First-principles data

Crystal; Symmetry; Case; Theory; Remark; Result; lab value
In₃Se₂S; P3m1, #156; P = 1.5 GPa; MS-PBEl; -; computed bandgap energy 0.87 eV; -
NbW₃Ni₄Ge₄ (niobium tungsten nickel germanide); Pm, #6; +1.5% (001) biaxial strain; r2SCAN; -; "density of states within about 0.4 eV of the Fermi energy 0.436 states/eV per atom; ΔE vs. the undeformed cell 6.322 meV atom⁻¹; average of the two in-plane principal stresses (tension taken as positive) 4.860 GPa"; -
K2ZnSe2; Ibam; on the lattice of K2MnSe2; r2SCAN; -; bulk modulus 19 GPa; -
CdTiCl6; R-3; -; PBEsol; -; "transverse elastic wave velocity in the polycrystal 2.205 km/s; elastic Debye temperature θ_D 256.4 K"; -
AsSeI; P1̄, #2; using the AsSI cell parameters; rVV10; -; electron effective mass 0.30 mₑ; -
AlB₄N₅; I4̄, #82; uniaxial [001] strain of +3%, laterally clamped; TPSS; -; electron effective mass 0.41 mₑ; -
CaMg₆Pr intermetallic; P6̄m2, #187; -; HISS; -; net magnetization 0.36 Bohr magnetons per atom; -
RhRu₆ intermetallic; R3̄m, #166; -; PET-OMAD-S (machine-learned potential); without LO-TO splitting; maximum zone-center phonon frequency (no LO-TO splitting) 231 1/cm; -
Mn5GaAl4; P4/mmm; -; r2SCAN; -; cell volume per atom 13.9 Å³/atom; -
WZnSi₂ (tungsten zinc silicide); I4̄m2, #119; using the WZnAl₂ cell parameters; HSE06; -; "density of states within about 0.2 eV of the Fermi energy 0.438 states/eV per atom; average band velocity magnitude at E_F 5.816 10⁵ m/s"; -
Nb4InGaC2; P-6m2; -; PET-MAD-S 1.6 (machine-learned potential); without LO-TO splitting; maximum zone-center phonon frequency (no LO-TO splitting) 589 1/cm; -
MnFeZn₄ intermetallic; Immm, #71; -; HSE06; -; computed bandgap energy 0.00 eV; -
Zr3PtPdNiGa3; P-62m; -; MACE-MPA-0 (machine-learned potential); without LO-TO splitting; maximum zone-center phonon frequency (no LO-TO splitting) 238 1/cm; -
rock-salt SnSe; Fm-3m; started as rocksalt; rev-vdW-DF2; -; elastic Debye temperature θ_D 247.9 K; SnSe (Pnma): Debye temperature 189 K (polycrystal, calorimetric, T^3 term of the low-temperature heat capacity)
Fe₅Co₂Ni intermetallic; I4/mmm, #139; -; PBEsol+DMFT; -; "maximum PM-phase persistent d-shell moment 2.345 μ_B; largest instantaneous d-shell magnetic moment 2.639 μ_B"; -
Nb₆C₅S; P3̄1m, #162; -; MS2; doubtful: it includes the strain energy of another functional's geometry; E_form -0.45 eV/atom; -
rock salt BaS; Fm3̄m, #225; -; HSE06; -; computed direct band gap 3.271 eV; smallest direct gap 3.94 eV (NaCl structure, 2 K, at X)
TaPt₃ intermetallic; Fm3̄m, #225; using the TaCu₃ cell parameters; PBEsol+SOC; -; "density of states within about 0.2 eV of the Fermi energy 0.597 states/eV per atom; average band velocity magnitude at E_F 4.565 10⁵ m/s"; -
MnAlPb intermetallic; P4/nmm, #129; -; LDA; doubtful; cell volume per atom 17.3 Å³/atom; -
CoPd5; Cmmm; at 7.5 GPa; r2SCAN-L; -; "density of states within about 0.2 eV of the Fermi energy 1.202 states/eV per atom; spin polarization around the Fermi energy -53.61 %; highest spin magnetic moment among all atomic sites 2.137 μ_B"; -
CdGa₂SnAs₄ (cadmium gallium tin arsenide); I4̄2m, #121; -; r2SCAN; -; E_form -0.31 eV/atom; -
C₆Br₆; P2₁/c, #14; -; rVV10; doubtful; hole effective mass m_h* harmonically averaged over directions 1.534 mₑ; -
Ni₂AuCuIn₈ intermetallic; P422, #89; -; r2SCAN; -; "density 9.184 g/cm³; nearest-neighbor distance averaged over all atoms 2.690 Å; lattice parameter a 6.677 Å; c-axis lattice parameter 5.258 Å; mean bond length between the Au site and its 10 nearest neighbours 2.878 Å"; -
Ga3AlNP3; Pmm2; -; r2SCAN; -; cell volume per atom 17.5 Å³/atom; -